DFT results

Crystal; Space group; System; lab value; Theory; Remark; Result
hexagonal Gd2O3; -; -; Gd2O3 (Ia-3): volume = 15.80 Å³/atom (293 K, diffraction); DFT (r2SCAN); -; mean atomic volume 14.2 Å³/atom
NbGa; Cmcm; -; -; mBEEF; -; calculated band gap 0.00 eV
ScGe2SbS5; Cm; -; -; hybrid DFT (HSE06); -; calculated E_g (direct) 1.748 eV
AlB2N2P; I-4m2; -; -; DFT (r2SCAN); -; "m_h* (harmonic average over directions) 0.393 mₑ; VRH shear modulus G 175.7 GPa; polycrystalline Young's modulus (Hill) 416.9 GPa; elastic stiffness constant C11 493.0 GPa; elastic stiffness constant C12 28.64 GPa"
Nb4VMo; P-3m1; -; -; hybrid DFT (HSE06); -; density of states within about 0.2 eV of the Fermi energy 0.958 states/eV per atom
TaMo3Au2; Amm2; -; -; r2SCAN+D3(BJ)-ATM+SOC; -; formation energy per atom 0.06 eV/atom
CuAgHgSnS4; I-4; -; -; hybrid DFT (HSE06); -; mean atomic volume 23.2 Å³/atom
Ni3Si; Pm-3m; -; -; optB86b-vdW; -; "density of states within about 0.2 eV of the Fermi energy 0.567 states/eV per atom; ⟨v_F⟩ 1.477 10⁵ m/s"
TiNbNi2Zn2; P-3m1; external pressure of 10 GPa; -; DFT (PBEsol); -; density of states within about 0.2 eV of the Fermi energy 0.392 states/eV per atom
Al4Se3S; Cm; -; -; rVV10; -; "m_h* (harmonic average over directions) 0.429 mₑ; VRH shear modulus G 17.85 GPa; polycrystalline Young's modulus (Hill) 45.13 GPa; Poisson's ratio from the Hill-averaged bulk and shear moduli 0.264"
Sn4SiGe3; Cm; +0.5% uniaxial strain along [001]; -; PBEsol+D3(BJ); -; mean atomic volume 27.9 Å³/atom
ZrTi2SSe5; P3m1; -; -; r2SCAN+rVV10; -; formation energy per atom -1.44 eV/atom
CaLaZnIn; F-43m; -; -; DFT (PBEsol); -; bulk modulus 47 GPa
Si2Te3S; C2; -; -; DFT (r2SCAN); -; conduction-band effective mass 0.74 mₑ
MnGaGe; P4/nmm; -2.4% uniaxial strain along [100]; -; DFT (r2SCAN); -; calculated band gap 0.00 eV
YPd2As2; P-3m1; -; -; hybrid DFT (HSE06); -; formation energy per atom -0.95 eV/atom
MoZrTa2Si2; Fmm2; -; -; r2SCAN+SOC; -; density of states within about 0.2 eV of the Fermi energy 0.567 states/eV per atom
1T-Li2NiO2; -; -; a = 3.095, c = 5.07 Å (powder neutron diffraction); DFT (r2SCAN); -; "cell length a 3.089 Å; cell length c 5.000 Å; crystallographic density D_x 4.203 g cm⁻³; average distance from each atom to its closest neighbor 1.935 Å"
cubic Laves phase TaCr2; -; -1% strain applied along the [111] axis; -; PET-OMAD-S (machine-learned potential); without LO-TO splitting; highest Γ-point phonon frequency 374 cm⁻¹
B3 BeSe; -; -; electronic permittivity = 6.1; DFT (LDA); -; "one-third of the trace of the high-frequency dielectric tensor 6.112; static refractive index n(0) averaged over directions 2.472; optical anisotropy Δn (n_e − n_o) 0.000"
Cd2Mg2SeTe3; P3m1; applied [1-100]–[11-20] shear of +4.5%; -; DFT (r2SCAN); -; "lowest optical phonon frequency at Γ (imaginary shown as negative) 24.20 cm⁻¹; one-third of the trace of the high-frequency dielectric tensor 5.874; static refractive index n(0) averaged over directions 2.424"
Sb3GaN4; P3m1; -; -; DFT (PBEsol); without LO-TO splitting; highest Γ-point phonon frequency 685 cm⁻¹
Zn3Si; Pmmm; in the Cu3Si lattice; -; hybrid DFT (HSE06); -; calculated band gap 0.00 eV
YFe2Ga2C; P4/mmm; +3% biaxial strain in the (001) plane, other dimensions held; -; WC; -; density of states within about 0.2 eV of the Fermi energy 0.791 states/eV per atom
LaIrNi; P-6m2; -; -; BLYP; doubtful: the average over energy may be far from the value at the Fermi level itself, and can even change the other way; density of states within about 0.2 eV of the Fermi energy 0.644 states/eV per atom
Mg3MnO4; Pm-3m; -; -; r2SCANh; -; mean atomic volume 9.7 Å³/atom
NaAlAsH; P63mc; +1% uniaxial strain along [11-20]; -; WC; -; mean atomic volume 18.6 Å³/atom
luzonite-type InGa3P4; -; -; -; hybrid DFT (HSE06); -; mean atomic volume 21.6 Å³/atom
TaTi5C4Si2; P3m1; -; -; GAM; -; density of states within about 0.4 eV of the Fermi energy 0.293 states/eV per atom
In2Al4N3P3; P3m1; -; -; DFT (PBEsol); without LO-TO splitting; highest Γ-point phonon frequency 691 cm⁻¹
Mo2RhPt; Pmmm; -; -; vdW-DF-C09; doubtful: it includes the strain energy of another functional's geometry; formation energy per atom -0.27 eV/atom
InSn; P4/mmm; -; -; SevenNet-0 (machine-learned potential); -; lowest optical phonon frequency at Γ (imaginary shown as negative) 20.12 cm⁻¹